Task: estimate the r²SCAN+rVV10 result for r-BN (R3m, rhombohedral) (biaxial ε_∥ = +0.75%, (0001) plane).
Answer: volume per atom 8.9 Å^3/atom
When unstrained BN (F-43m) is measured, the volume is 5.91 Å³/atom (diffraction).

Task: estimate the DFT-r2SCAN result for Sn2GeSTe2 (P3m1) (at 8 GPa).
Answer: volume per atom 24.6 Å^3/atom

Q: What does DFT-HSE06 give for ZnIn4As4S (R3m, rhombohedral)?
A: The volume per atom is 27.0 Å^3/atom.

Q: What does DFT-PBEsol give for BaBi2Al2O7 (R32) (-0.75% biaxial strain in the (0001) plane)?
A: The volume per atom is 17.4 Å^3/atom.

Task: estimate the r²SCAN+rVV10 result for TiNi2Ga (P4/mmm).
Answer: volume per atom 12.6 Å^3/atom
In experiments on TiNi2Ga (Fm-3m), the volume is 12.71 Å³/atom (diffraction).

Task: estimate the DFT-PBEsol result for CdLa3O (Pm-3m, cubic) (uniaxial strain ∥ [110]: +2%).
Answer: volume per atom 25.3 Å^3/atom

Task: estimate the SG4 result for Ca3AlN3 (P4/mmm, tetragonal).
Answer: volume per atom 15.9 Å^3/atom

Task: estimate the DFT-PBEsol result for LiZn2InO4 (I-42m, tetragonal).
Answer: volume per atom 12.3 Å^3/atom

Q: What does DFT (LDA) give for Ta3ZrC4 (Pmmm, orthorhombic)?
A: The volume per atom is 11.2 Å^3/atom.

Q: What does r²SCAN+D3(BJ)-ATM give for ordered Hg0.5Zn0.5S (I-42d, tetragonal)?
A: The volume per atom is 22.2 Å^3/atom.

Task: estimate the DFT (LDA) result for Cu2CdSiS2Se2 (Fmm2) (at 1 GPa).
Answer: volume per atom 19.4 Å^3/atom

Task: estimate the SevenNet-0 (machine-learned potential) result for infinite-layer LaNiO2.
Answer: volume per atom 13.4 Å^3/atom

Q: What does PET-OMat-S (machine-learned potential) give for YNiC2 (Amm2)?
A: The volume per atom is 12.2 Å^3/atom.

Task: estimate the DFT-r2SCAN result for VMg3Se4 (P-43m).
Answer: volume per atom 28.3 Å^3/atom

Task: estimate the DFT-HSE06 result for Fe6AlGe (P4/mmm, tetragonal).
Answer: volume per atom 12.9 Å^3/atom

Task: estimate the PET-OMat-S+D3(BJ) (machine-learned potential) result for Ca6SnO8 (Fm-3m) (at 4.5 GPa).
Answer: volume per atom 13.9 Å^3/atom

Q: What does DFT (LDA) give for TaRuCoAl (P4mm, tetragonal)?
A: The volume per atom is 13.4 Å^3/atom.

Task: estimate the DFT-PBEsol result for ZnSiN2 (P3m1) (+1.5% uniaxial strain along [11-20]).
Answer: volume per atom 10.5 Å^3/atom

Q: What does DFT-PBEsol give for CdHg2BeS4 (Cm, monoclinic)?
A: The volume per atom is 21.9 Å^3/atom.

Task: estimate the AM05 result for BaAg2Ga (R-3m, rhombohedral).
Answer: volume per atom 26.0 Å^3/atom

Q: What does PET-MAD-S 1.6 (machine-learned potential) give for SrLaCuGa (F-43m)?
A: The volume per atom is 26.2 Å^3/atom.

Q: What does DFT-PBEsol give for CuAu5As2 (I4/mmm, tetragonal)?
A: The volume per atom is 27.6 Å^3/atom.

Task: estimate the DFT-r2SCAN result for RbHgScF6 (P312, trigonal).
Answer: volume per atom 19.2 Å^3/atom

Task: estimate the vdW-DF3-opt1 result for CaSiF6 (R-3, rhombohedral).
Answer: volume per atom 12.7 Å^3/atom